Computed values

Calculations on SrCr2F6 (No. 162) with PBEsol+SOC yield a net magnetization of 0.89 Bohr magnetons per atom.
With r²SCAN, we obtain for BaY (No. 59) a N(E) within ~0.2 eV of EF of 1.714 states/eV per atom, a mean Fermi speed of 2.151 10⁵ m/s, a direction-averaged Drude plasma frequency of 2.509 eV and a direction-averaged ρλ of 23.37 10⁻¹⁶ Ω m².
With GGA-PBEsol, we obtain for Na2SnTeO6 (No. 146) a cell volume per atom of 13.2 Å³/atom. When Na2SnTeO6 (P21/c) is measured, the volume is 11.35 Å³/atom (diffraction).
With GGA-PBEsol, we obtain for Ti2NbN3 (Immm) a cell volume per atom of 9.7 Å³/atom.